{"compound": "Zr2O3 (zirconium sesquioxide)", "space_group": "Pnma", "method": "r2SCAN", "bulk modulus [GPa]": 227}
{"compound": "HfNbMn", "space_group": "Imma", "method": "r2SCAN", "bulk modulus [GPa]": 122}
{"compound": "HfZrP2S2", "space_group": "Imm2", "method": "r2SCAN", "bulk modulus [GPa]": 123}
{"compound": "SrNi2Fe(PO4)3", "space_group": "Imma", "method": "r2SCAN+U", "bulk modulus [GPa]": 121}
{"compound": "Ti-Ir-Sn compound Ti2Ir2Sn", "space_group": "P4/mbm", "method": "r2SCAN", "bulk modulus [GPa]": 192}
{"compound": "iron aluminum germanide Fe7Al4Ge6", "space_group": "Im-3m", "method": "r2SCAN", "bulk modulus [GPa]": 137}
{"compound": "thallium mercury tin selenide Tl2HgSnSe4", "space_group": "I-42m", "method": "r2SCAN+rVV10", "bulk modulus [GPa]": 31}
{"compound": "Mg2InTaO6", "space_group": "R3", "method": "r2SCAN", "bulk modulus [GPa]": 169}
{"compound": "tantalum aluminum carbide Ta5Al3C", "space_group": "P63/mcm", "method": "r2SCAN", "bulk modulus [GPa]": 198}
{"compound": "hafnium antimonide Hf3Sb", "space_group": "I-4", "method": "r2SCAN", "bulk modulus [GPa]": 122}
{"compound": "VRuB2", "space_group": "Pmc21", "method": "r2SCAN", "bulk modulus [GPa]": 280}
{"compound": "Y2SeS2", "space_group": "Immm", "method": "r2SCAN+rVV10", "bulk modulus [GPa]": 56}
{"compound": "Er2SiO4Se", "space_group": "Pbcm", "method": "r2SCAN", "bulk modulus [GPa]": 125}
{"compound": "zirconium aluminum arsenide Zr2AlAs", "space_group": "Amm2", "method": "r2SCAN", "bulk modulus [GPa]": 128}
{"compound": "orthorhombic perovskite sodium antimonate", "method": "r2SCAN", "bulk modulus [GPa]": 150}
{"compound": "terbium iron germanide TbFe2Ge2", "space_group": "I4/mmm", "method": "r2SCAN", "bulk modulus [GPa]": 114}
{"compound": "Y-Zn-Ga compound YZn6Ga2", "space_group": "P4/mmm", "method": "r2SCAN", "bulk modulus [GPa]": 87}
{"compound": "Ba-Zn-In compound BaZnIn3", "space_group": "I4mm", "method": "r2SCAN", "bulk modulus [GPa]": 44}
{"compound": "V3WMn2", "space_group": "P4/mmm", "method": "r2SCAN", "bulk modulus [GPa]": 128}
{"compound": "spinel zirconium(IV) nitride", "experimental value": "Zr3N4 (I-43d): bulk modulus 213 GPa (equation of state)", "method": "r2SCAN", "bulk modulus [GPa]": 216}
{"compound": "Cu2Au8Al", "space_group": "C2/m", "method": "r2SCAN", "bulk modulus [GPa]": 150}
{"compound": "Sc2NiPt9", "space_group": "P4/mmm", "method": "r2SCAN", "bulk modulus [GPa]": 224}
{"compound": "CsNaTiF6", "space_group": "Pbcm", "method": "r2SCAN", "bulk modulus [GPa]": 32}
{"compound": "Ti-Cr-Pt compound Ti2CrPt", "space_group": "Fm-3m", "method": "r2SCAN", "bulk modulus [GPa]": 202}